Computed values

Within Quantum ESPRESSO (PBE, charged gate), H|Ge1Si1|H at −3% strain with 3.3×10¹² electrons per cm² is found to have a bandgap Stark shift of 60 meV, an applied gate voltage of 1.68 V and a capacitance-equivalent thickness t_CET of 1.87 nm.
Within VASP (PBEsol with hybrid band edges), zinc-doped CuI with a dopant concentration of 10^16.5 cm⁻³, grown at 200 °C and anion share 0.7 is found to have a log₁₀ of the valence-band hole concentration in cm⁻³ of 18.55 and an acceptor level measured from the valence-band edge of 0.150 eV.
LaKF4 (I41/amd, #141) was studied in r²SCAN, where its crystal density equals 4.14 g/cm³ and its atomisation energy per atom equals 5.37 eV atom⁻¹.
Mg2GeS4 (Fd-3m, #227) was studied in r²SCAN, where its formation energy per atom equals -1.1 eV atom⁻¹.
Within our DFT code (PBEsol), Si: silicon with 2 N and 1 H added, in charge state +1, structure b302b5 is found to have a relative energy (starting structure = 0) of -0.30 eV.
Within VASP (mBJ), 0.65 µm of Ga4As3P, doped to 1e15 cm⁻³ is found to have a V_(BR) of 27.8 V, an electron v_d at breakdown of 0.531 10⁷ cm/s and an electric field for a hole ionisation coefficient of 10⁴ cm⁻¹ of 0.407 MV/cm.
Within HSE, Sn4Sr3Se7 (P1, #1) is found to have a computed bandgap energy of 1.2 eV.
Within r²SCAN, MgZnO2 (Pmmn) is found to have a magnetic moment of 0.0 μB/atom.
the CuPrSi (10-13) surface (P63/mmc, #194) was studied in r²SCAN, where its E_surf equals 1.4 J/m^2.
Within r²SCAN+rVV10, PtCa (Pm-3m, #221) (NM calculation) is found to have a formation energy per atom of -0.9 eV atom⁻¹.
Ir3NdB2 (P6/mmm, #191) was studied in GGA-PBEsol, where its formation energy per atom equals -0.6 eV atom⁻¹.
Within our DFT code (r²SCAN), WS2, doped with 10^17.3 cm⁻³ Nb, grown at 900 °C with anion share 0 (remark: an upper limit) is found to have a common logarithm of the compensating charge per cubic centimetre of 12.
Within evGW0, powellite (MoCaO4) is found to have a computed bandgap energy of 6.0 eV. When it is measured, the band gap is 3.79 eV (tetragonal scheelite, powder, UV-vis diffuse reflectance).
Within GGA-PBE, TlPd3 (Pm-3m, #221) is found to have a magnetic moment of 0.0 μB/atom.
Within rev-vdW-DF2, BaRaH4 (Pmc21, #26) is found to have a computed bandgap energy of 2.7 eV.
Within r²SCAN, Cs2Th(AsO4)2 (I41/amd) is found to have a formation energy per atom of -2.3 eV atom⁻¹.